DFT results

| formula | space group | system | experiment | functional | remark | calculated E_gap [eV] |
|---|---|---|---|---|---|---|
| double perovskite Sr2AlTaO6 | Fm-3m, no. 225 | - | - | HSE06@PBE | - | 5.4 |
| Co4GeSi | P-6m2, no. 187 | - | - | GGA-PBE | - | 0.0 |
| V6CN5 | P2/m, no. 10 | +2% biaxial strain in the (001) plane | - | GGA-PBEsol | - | 0.0 |
| SnSSe | P3m1, no. 156 | +1.6% biaxial strain in the (0001) plane, other dimensions held | SnSSe (alloy, P-3m1): band gap 1.59 eV (nanostructure, diffuse reflectance) | r2SCANh | - | 1.2 |
| CdAlS2Cl | P2/m, no. 10 | on the lattice of CdScS2Cl | - | LDA | - | 0.7 |
| YScGaN3 | P3m1, no. 156 | - | - | GW (G0W0@PBE) | - | 1.6 |
| InAl2Sb3 | Cm, no. 8 | Cm order with 50% unlike pairs | - | vdW-DF | - | 0.7 |
| cubic SrZrO3 | Pm-3m | - | - | HSEsol | - | 4.8 |
| NbSe2Br2 | C2/m, no. 12 | +2.4% biaxial strain in the (001) plane | - | LDA | - | 0.5 |
| Sn5GeSi10 | P2, no. 3 | +2% biaxial strain in the (100) plane, other dimensions held | - | r²SCAN | doubtful: the gap is so narrow that the bands may be crossed or inverted | 0.1 |
| MoO3 | Cmcm, no. 63 | - | MoO3 (Pnma): band gap 2.9 eV (direct) | PBE0 | - | 1.8 |
| TiSO5 | Pnma | +2% uniaxial strain along [010] | - | PBEsol0 | - | 4.4 |
| 1T-HfS2 | P-3m1 | -0.8% biaxial strain in the (0001) plane | HfS2 (P-3m1): band gap 1.96 eV (n-type) | TPSS | - | 0.9 |
| Mg2AsBr | R-3m | at 10 GPa | - | GGA-PBEsol | - | 0.0 |
| SnPBr | P3m1, no. 156 | at 2 GPa | - | GW (G0W0@LDA) | - | 0.9 |
| In2Al2PAs3 | Cm, no. 8 | -2.4% uniaxial strain along [010], other dimensions held | - | HSE06@PBE | - | 1.6 |
| WMoSe4 | - | two-dimensional (2D) nanosheet, +2.25% uniaxial strain in its plane, at right angles to a shortest lattice vector | - | HSEsol | - | 1.9 |
| SnPbGe2 | P-4m2 | -1% uniaxial strain along [001] | - | GGA-PBEsol | - | 0.0 |
| Ni7Si4 | P-6m2, no. 187 | +0.5% biaxial strain in the (0001) plane | - | GGA-PBE | - | 0.0 |
| In3Ga2Sb5 | R3m, no. 160 | +1.5% biaxial strain in the (0001) plane | - | LDA | - | 0.0 |
| scrutinyite-type SnO2 | - | - | SnO2 (Pbcn): band gap 3.74 eV (film, optical transmission) | LDA | - | 1.2 |
| Ag2BiPO6 | R3, no. 146 | +2.4% uniaxial strain along [0001], other dimensions held | - | PW91 | - | 0.0 |
| RbLaS2 | R-3m, no. 166 | - | RbLaS2 (R-3m): band gap 3.84 eV (doped, band edge in photoluminescence excitation) | HSE06@PBE | - | 3.6 |
| LaTaO4 | P-4m2 | - | - | GGA-PBE | - | 2.1 |
| In4AlSb5 | R3m, no. 160 | - | - | rSCAN | doubtful: so small a gap may close between the k-points | 0.1 |
| La2YAl3O9 | Cmmm | +1.2% biaxial strain in the (001) plane | - | HSE06@PBE | - | 4.7 |
| Ti3Cr2N5 | C2/m | +1.6% biaxial strain in the (010) plane, other dimensions held | - | GGA-PBEsol | - | 0.0 |
| MgRh6P4 | P-6m2, no. 187 | +2% biaxial strain in the (0001) plane | - | GGA-PBEsol | - | 0.0 |
| ZrSnS2Se2 | C2, no. 5 | -3% uniaxial strain along [010] | - | PBE0@PBE | - | 2.8 |
| HfCl4 | P2/c, no. 13 | - | - | GW (G0W0@PBE) | - | 6.4 |
| cinnabar-type CdTe | - | on the lattice of HgTe | unstrained CdTe (phase not stated): band gap 1.5 eV (rounded value) | r²SCAN | - | 0.4 |
| ScTiN2 | P4/mmm | - | - | GGA-PBEsol | - | 0.0 |